| Crystal | Symmetry | experiment | Functional | Result |
|---|---|---|---|---|
| Ag<sub>4</sub>In<sub>3</sub> | I4/mmm | - | r²SCAN | formation energy -0.01 eV/atom |
| Ti<sub>5</sub>Si<sub>3</sub>C(0001) slab | P6<sub>3</sub>/mcm | - | GGA-PBEsol | surface energy 2.41 J/m2 |
| Er<sub>5</sub>Sc<sub>2</sub>Pd<sub>2</sub>Te<sub>2</sub> | Imm2 | - | r²SCAN | formation energy -0.92 eV/atom |
| InGa<sub>12</sub>Al<sub>3</sub>N<sub>16</sub> | I-43m | - | HSE | calculated band gap 3.17 eV |
| Mg7PtMo16O32 | Fmm2 | - | r²SCAN+U | largest atomic moment 1.72 μB; magnetisation 0.00 T |
| MnZr3S8 | R-3m | - | r²SCAN+rVV10 | barrier to sliding 1.97 meV/Å²; barrier to sliding, at the harder gap if there are two 1.97 meV/Å² |
| SrNdMgTaO<sub>6</sub> | Pc | - | r²SCAN | volume 12.5 Å³/atom |
| Sc<sub>2</sub>Te<sub>3</sub> | Fddd | volume = 29.41 Å³/atom (298 K, diffraction) | r²SCAN | volume 30.4 Å³/atom |